Task: estimate the DFT (PBE) result for TiAl₂GaO₆ (space group R3, no. 146).
Answer: calculated band gap 0.00 eV

Q: What does rSCAN give for NbMoS₄ (space group Pmma, no. 51)?
A: The calculated band gap is 0.00 eV.

Q: What does DFT (PBEsol) give for Sn3GeO8 (space group I-42m)?
A: The calculated band gap is 0.95 eV.

Q: What does PBE+D3(BJ) give for ordered ZnS₀.₅Se₀.₅ (space group Pmc2₁, no. 26)?
A: The calculated band gap is 1.71 eV.

Q: What does HSE06 hybrid DFT give for the (010) surface plane of ordered Ta₀.₅Nb₀.₅As (space group Imm2, no. 44) (film thickness 3.4 Å)?
A: The calculated band gap is 0.30 eV.

Task: estimate the DFT (PBEsol) result for Pb₂HfTiO₆ (space group P4/mmm, no. 123).
Answer: calculated band gap 2.26 eV

Task: estimate the DFT (PBEsol) result for the (001) surface plane of rutile SnO₂ (space group P4₂/mnm, no. 136) (film thickness 6.4 Å).
Answer: calculated band gap 0.89 eV
As measured, SnO2 (P42/mnm) has a band gap of 3.6 eV (n-type).

Q: What does DFT-LDA give for Pt₃Se₅S (space group R3, no. 146)?
A: The calculated band gap is 0.00 eV.

Q: What does r2SCAN meta-GGA give for the (110) surface plane of ZrSi2-type HfSi₂ (film thickness 3.6 Å)?
A: The calculated band gap is 0.00 eV.
In the lab, bulk HfSi2 (Cmcm) shows a band gap of 0 eV (metallic, no gap).

Task: estimate the HSE06 hybrid DFT result for rock salt ZnO (space group Fm-3m, no. 225).
Answer: calculated band gap 2.42 eV
When ZnO (P63mc) is measured, the band gap is 3.2 eV (bulk).

Q: What does HSE06@PBE give for a two-dimensional crystal of ordered In₀.₅Ga₀.₅S (space group R3m, no. 160) (2-layer-thick film)?
A: The calculated band gap is 2.20 eV.

Q: What does DFT-LDA give for the (100) surface plane of Ge₂SiC (space group Pmn2₁, no. 31) (film thickness 9.3 Å)?
A: The calculated band gap is 0.00 eV.

Task: estimate the revPBE result for the (110) surface of CsCl-type LiAg (space group Pm-3m) (9.0 Å film).
Answer: calculated band gap 0.00 eV

Q: What does vdW-DF-cx give for W2MoS6 (space group Cm)?
A: The calculated band gap is 0.84 eV.

Task: estimate the HSEsol result for a sheet of SnGeSe2 (space group Pmc21) (3 layers).
Answer: calculated band gap 0.97 eV

Q: What does HSE06@PBE give for the (0001) surface of alpha-quartz SiO2 (space group P3121) (5.5 Å film)?
A: The calculated band gap is 5.40 eV.
Experiment gives bulk SiO2 (hexagonal, P3121) a band gap of 8.9 eV (direct).

Task: estimate the PBEsol+D3 result for ordered In₀.₈Al₀.₂N (space group C2/m, no. 12).
Answer: calculated band gap 0.50 eV

Task: estimate the HSE06 hybrid DFT result for KLiTa₂O₆ (space group C2, no. 5).
Answer: calculated band gap 5.91 eV

Task: estimate the HSE06@PBE result for ordered Ge₀.₅Sn₀.₅O₂ (space group Cmmm, no. 65).
Answer: calculated band gap 2.76 eV

Q: What does HSE06 hybrid DFT give for the (110) surface plane of ordered Cd₀.₅Hg₀.₅Te (space group Pmc2₁, no. 26) (film thickness 4.0 Å)?
A: The calculated band gap is 1.98 eV.

Q: What does HSE06@PBE give for LiOH (space group P4/nmm, no. 129)?
A: The calculated band gap is 5.96 eV.

Task: estimate the DFT (PBEsol) result for Si (space group C2/m).
Answer: calculated band gap 0.15 eV
In the lab, Si (diamond, Fd-3m) shows a band gap of 1.11 eV (298 K).

Task: estimate the PBE0@PBE result for ordered Ge₀.₄Si₀.₆ (space group C2/m, no. 12).
Answer: calculated band gap 1.62 eV

Task: estimate the r2SCAN meta-GGA result for the (010) surface plane of TiTaAl₄ (space group Amm2, no. 38) (film thickness 9.7 Å).
Answer: calculated band gap 0.00 eV

Q: What does rSCAN give for a two-dimensional crystal of YCBr?
A: The calculated band gap is 0.00 eV.

Task: estimate the HSE06 hybrid DFT result for Li₂GaInO₄ (space group C222₁, no. 20).
Answer: calculated band gap 3.87 eV

Task: estimate the DFT (PBEsol) result for the (11-20) surface of In2NP (space group P3m1) (3.8 Å film).
Answer: calculated band gap 1.59 eV

Q: What does HSE06@PBE give for the (11-20) surface of Ca2NCl (space group R-3m) (10.9 Å film)?
A: The calculated band gap is 2.21 eV.

Task: estimate the r²SCAN+D3(BJ) result for a sheet of WSeS (space group C2/m) (2 layers).
Answer: calculated band gap 1.51 eV
Measurements on WSeS (P3m1) find an optical gap of 1.89 eV (film, 1 layer, 4 K, reflectance contrast and photoluminescence).

Task: estimate the DFT-LDA result for the (010) surface plane of Ag₂ZnSnO₄ (space group C2/m, no. 12) (film thickness 8.0 Å) (remark: doubtful: the gap is so narrow that the bands may be crossed or inverted).
Answer: calculated band gap 0.12 eV

Task: estimate the DFT-LDA result for SnBiSbTe4 (space group R3m) (remark: doubtful: the gap is so narrow that the bands may be crossed or inverted).
Answer: calculated band gap 0.14 eV

Task: estimate the vdW-DF-cx result for the (010) surface plane of ZrS₂ (space group P2₁/c, no. 14) (film thickness 6.3 Å).
Answer: calculated band gap 0.85 eV
In experiments on bulk ZrS2 (phase not stated), the band gap is 1.68 eV (single crystal, 298 K, indirect, E perpendicular to c, optical transmission).